## ordered Mg₀.₈Zn₀.₂O(010) surface [Immm, No. 71], 8.4 Å slab
HSE06@PBE results
calculated minimum direct band gap: 4.496 eV

## zinc-blende InAs, neutral antisite In on the As sublattice, periodic cell with 32 atoms
PBE results
remark: doubtful: the moment doesn't fit the electron count, so bands are partly filled on this k-mesh
net spin magnetic moment per cell: 0.960 μB
largest single-site spin moment (m_max): 0.122 μB

## Ni₂In₃, (0001)-oriented slab, around 10 angstroms thick, outermost indium swapped out for germanium
LDA results
density of states N(E) averaged over approximately EF ± 0.2 eV: 0.431 states/eV per atom

## Ag2Se [P212121], (100) surface, 9.0 Å film
revPBE results
electron affinity: 4.09 eV

## In2AlSb2As [Imm2], (100) surface, 4.4 Å film
r2SCAN+D3(BJ) results
valence band maximum below the vacuum level: 5.19 eV

## TiCu2 [Cmcm], (001) surface, 8.7 Å film
PBEsol results
vacuum work function: 4.62 eV

## Pd₂Ni₂AuIn₅ [Pm, No. 6], In-site Mg (next to 1 Au, 5 In, 3 Ni and 2 Pd), dopant: Mg, 10%
PBE results
density of states N(E) averaged over approximately EF ± 0.4 eV: 0.444 states/eV per atom

## ReMn₅Pt₂ [P4/mmm, No. 123], neutral vacancy on the Pt sublattice (next to 12 Mn), vs. pure elements, 32 atoms/cell
PET-OMat-S (machine-learned potential) results
E_form: 3.27 eV

## ordered MoS₁.₅Se₀.₅ [Cm, No. 8], atomically thin sheet, 2L
PBE+D3(BJ) results
calculated bandgap energy: 1.04 eV
experiment: MoS1.5Se0.5 (alloy, P63/mmc): optical gap 1.79 eV (1 layer, photoluminescence)

## MnOF [Pnma, No. 62], atomically thin sheet, 1-layer
PBE+U results
electron affinity: 7.18 eV

## tetragonal HfH₂, neutral vacancy on the Hf sublattice, supercell size: 48 atoms, chemical potential limit: H-rich
r²SCAN results
E_form: -0.07 eV

## LiInTe₂(11-20) surface [P3m1, No. 156], 6.8 Å slab
PBEsol results
valence band maximum below the vacuum level: 5.44 eV

## FeB-type TiSi [Pnma]
LDA results
density of states N(E) averaged over approximately EF ± 0.2 eV: 0.319 states/eV per atom

## TiSi2-type TiGe₂, neutral vacancy on the Ge sublattice, periodic cell with 36 atoms
r²SCAN results
density of states N(E) averaged over approximately EF ± 0.4 eV: 0.414 states/eV per atom

## Sr₂ScNbO₆ [P4/mmm, No. 123]
revPBE results
calculated bandgap energy: 0.79 eV

## Ti2CN [R-3m], (11-20) surface, 6.0 Å film
PBEsol results
density of states N(E) averaged over approximately EF ± 0.2 eV: 0.555 states/eV per atom